Formula; Symmetry; Case; Functional; Remark; Result; observed
ordered GaTe0.5Se0.5; R3m; -0.75% biaxial strain parallel to (0001); MACE-MPA-0+D3(BJ) (machine-learned potential); -; lowest optical phonon frequency at Γ (imaginary shown as negative) 51.52 cm^-1; -
GeO8PbSiSn; Imm2; -; SevenNet-l3i5 (machine-learned potential); -; volume 11 Å³ per atom; -
VTe2; -; sheet; DFT-PBEsol; doubtful: it includes the strain energy of another functional's geometry; ΔEf -0.3 eV/atom; -
Br3CsCu2; Cmcm; under uniaxial strain of -1% in the [010] direction; DFT-r2SCAN; -; electron band mass 0.35 m_e; -
ordered Cd0.5Zn0.5O; R3m; +3% biaxial strain parallel to (10-10); DFT-PBE; -; "length of lattice vector c 17.69 Å; density ρ 5.889 g/cm³; average nearest-neighbor distance 2.056 Å; shortest Zn–neighbor distance in the first coordination shell 1.985 Å; longest center-to-vertex distance in the Zn coordination polyhedron 2.090 Å; perpendicular strain ε⊥ along the (10-10) normal -3.617 %"; -
Ga3P2Sb; P3m1; on the lattice of Ga3As2Sb; DFT-PBEsol; -; computed energy gap 0.0 eV; Ga3P2Sb (alloy, F-43m): band gap = 1.65 eV (film)
ZnSiO3; C2/m; -; rigid-ion Morse (force field); doubtful: it relaxed to a cell whose proportions differ from the given one's by over 8%; volume 11 Å³ per atom; ZnSiO3 (C2/c): volume = 11.05 Å³/atom (diffraction)
ordered MoS1.5Se0.5; -; two-dimensional structure; WC; -; computed minimum direct band gap 1.725 eV; -
CdFSbSr; P4/nmm; -; HSE06@PBE; -; computed minimum direct band gap 1.363 eV; -
Al3As2B3N4; Amm2; keeping the Al3B3N4P2 lattice; PBE+D3(BJ); -; "average nearest-neighbor distance 1.612 Å; average nearest-neighbor distance at the 2-coordinate As site 1.897 Å"; -
lithium zinc phosphide; F-43m; -; HSE06@PBE; -; computed energy gap 1.9 eV; band gap = 2.04 eV (optical measurement at room temperature)
CrTaTe4; P2/m; magnetic ordering: ferromagnetic; vdW-DF-cx; doubtful: it includes the strain energy of another functional's geometry; ΔEf -0.2 eV/atom; -
Ag3Li; Cmmm; -; revPBE; doubtful: it relaxed to a cell whose proportions differ from the given one's by over 8%; "density of states within about 0.2 eV of the Fermi energy 0.308 states/eV per atom; mean carrier speed at the Fermi energy 10.39 10⁵ m/s"; -
RuCoSi4; R-3m; at 1.5 GPa; DFT-r2SCAN; -; "a 3.706 Å; length of lattice vector c 20.51 Å; density ρ 5.560 g/cm³; average nearest-neighbor distance 2.298 Å; shortest Ru–neighbor distance in the first coordination shell 2.441 Å; longest center-to-vertex distance in the Ru coordination polyhedron 2.551 Å"; -
elemental selenium; Pbam; -; DFT (LDA); -; density of states within about 0.2 eV of the Fermi energy 0.470 states/eV per atom; -
ordered InP0.75As0.25; R3m; +1% biaxial strain parallel to (0001); DFT-PBEsol; -; volume 26 Å³ per atom; -
AlBInN3; P3m1; -; r²SCAN+rVV10; without LO-TO splitting; maximum zone-center phonon frequency (no LO-TO splitting) 1113 cm^-1; -
zirconium(IV) silicate; P2/c; -; PBEsol+U; -; computed minimum direct band gap 3.816 eV; -
W2SSe3; -; sheet, +2% uniaxial strain in its plane, at right angles to a shortest lattice vector; DFT-PBEsol; doubtful; hole eff. mass (directional harmonic avg.) 0.399 m_e; -
Al3PAs2; Cc; -; SCAN; doubtful: it includes the strain energy of another functional's geometry; ΔEf -0.7 eV/atom; -
ordered InSe0.5S0.5; P-6m2; under biaxial strain of +2% in the (0001) plane, other dimensions fixed; r²SCAN+D3(BJ); -; "hole eff. mass (directional harmonic avg.) 0.247 m_e; strain energy 6.558 meV per atom; mean biaxial stress (tension positive) 1.850 GPa"; -
tetragonal yttrium oxide chloride; P4/nmm; -; DFT-PBEsol; without LO-TO splitting; maximum zone-center phonon frequency (no LO-TO splitting) 520 cm^-1; -
ScIn7N8; C2/m; -; PET-OMat-S (machine-learned potential); -; lowest optical phonon frequency at Γ (imaginary shown as negative) 81.62 cm^-1; -
ordered Hf0.75Ti0.25O2; I-42m; -; DFT-PBE; -; lowest optical phonon frequency at Γ (imaginary shown as negative) 51.12 cm^-1; -
Hf2O8TiZr; Cm; under an applied pressure of 4 GPa; DFT-PBEsol; -; electron band mass 0.97 m_e; -
N2WZr; R-3m; -; PBE+rVV10L; -; "density of states within about 0.2 eV of the Fermi energy 0.469 states/eV per atom; mean carrier speed at the Fermi energy 6.038 10⁵ m/s"; -
CoNiSi4; P4/mmm; +2% strain along [001], no Poisson relaxation; DFT-PBE; -; "average nearest-neighbor distance 2.336 Å; shortest Si–neighbor distance in the first coordination shell 2.331 Å; longest center-to-vertex distance in the Si coordination polyhedron 2.800 Å"; -
SrSiN2; P4/nmm; -; optB88-vdW; -; volume 13 Å³ per atom; SrSiN2 (P21/c): volume = 13.71 Å³/atom (150 K, diffraction)
AlAs3Ga2; Imm2; -; PET-OMat-S (machine-learned potential); without LO-TO splitting; maximum zone-center phonon frequency (no LO-TO splitting) 346 cm^-1; -
V4CN3; P3m1; -0.75% uniaxial strain along [11-20]; LAK; -; density of states within about 0.2 eV of the Fermi energy 0.632 states/eV per atom; -
vanadium(III) nitride; Fm-3m; keeping the NbN lattice; PBEsol+SOC; -; magnetic moment per atom 0.3 μB per atom; -
GeO8SiSn2; P2/m; +1.5% biaxial strain parallel to (001); DFT-PBE; -; volume 11 Å³ per atom; -